orthorhombic PdBa2O4 (space group Cmmm)
functional: B3LYP+SOC
cell volume per atom: 19.9 Å3/atom

trigonal Sc2BAlN4 (space group P3m1)
functional: LDA+SOC
cell volume per atom: 10.9 Å3/atom

triclinic InAgTeSe (space group P1)
functional: r²SCAN
cell volume per atom: 25.0 Å3/atom

cubic Ru2NbZr (space group Fm-3m)
functional: MACE-MPA-0 (machine-learned potential)
cell volume per atom: 16.9 Å3/atom

trigonal TiSi2C3 (space group P3m1), at 10 GPa
functional: GGA-PBEsol
cell volume per atom: 10.7 Å3/atom

trigonal MnMgTeO6 (space group P312)
functional: HSE
remark: not the ground state
cell volume per atom: 10.7 Å3/atom

monoclinic Bi2Ni (space group C2/m)
functional: r²SCAN
cell volume per atom: 24.1 Å3/atom

tetragonal CGe2Si5 (space group I-42m)
functional: PET-OMat-S+D3(BJ) (machine-learned potential)
cell volume per atom: 17.5 Å3/atom

tetragonal W2CaBaS8 (space group I-4)
functional: r2SCAN+D3(BJ)
cell volume per atom: 26.0 Å3/atom

monoclinic Cu4Sr3BaSb4 (space group C2/m)
functional: HISS
cell volume per atom: 27.1 Å3/atom

trigonal Nb3TaTi2 (space group P3m1)
functional: r²SCAN
cell volume per atom: 17.7 Å3/atom

monoclinic InHf (space group P21/m)
functional: GGA-PBEsol
remark: doubtful: it relaxed to a cell whose proportions differ from the given one's by over 8%
cell volume per atom: 21.1 Å3/atom

cubic PdZnSc2 (space group Fm-3m)
functional: SCAN
cell volume per atom: 18.0 Å3/atom

trigonal SbAuNiSn (space group P3m1)
functional: SCAN+rVV10
cell volume per atom: 19.3 Å3/atom

orthorhombic GeSi7 (space group Pmm2), +3% uniaxial deformation along [001]
functional: GFN1-xTB (tight binding)
cell volume per atom: 22.5 Å3/atom

tetragonal Ru2BaBP (space group I4mm)
functional: r2SCAN+D3(BJ)-ATM
cell volume per atom: 18.6 Å3/atom

CsCl-type AlPd
functional: HSE
cell volume per atom: 14.2 Å3/atom

orthorhombic B5N3PAs (space group Imm2), at 4 GPa
functional: GFN1-xTB (tight binding)
cell volume per atom: 8.3 Å3/atom

tetragonal NbTa2Si2 (space group P4/mbm)
functional: r2SCAN+SOC
cell volume per atom: 15.7 Å3/atom

monoclinic PbSiGe2 (space group C2/m)
functional: vdW-DF3-opt1
cell volume per atom: 25.9 Å3/atom

trigonal ZnCoHf2Ge2 (space group P3m1)
functional: DFT-LDA
cell volume per atom: 15.2 Å3/atom

BaPbO3 (space group R-3)
functional: HISS+SOC
cell volume per atom: 16.9 Å3/atom
expt.: BaPbO3 (C2/m): volume 15.47 Å³/atom (diffraction)

tetragonal AlMo2Sb3 (space group P-4m2)
functional: optB88-vdW
cell volume per atom: 20.0 Å3/atom

rock-salt SnSe (space group Fm-3m), -3% uniaxial strain along [111]
functional: GGA-PBEsol
cell volume per atom: 26.0 Å3/atom
expt.: unstrained SnSe (Fm-3m): volume 27.27 Å³/atom (diffraction)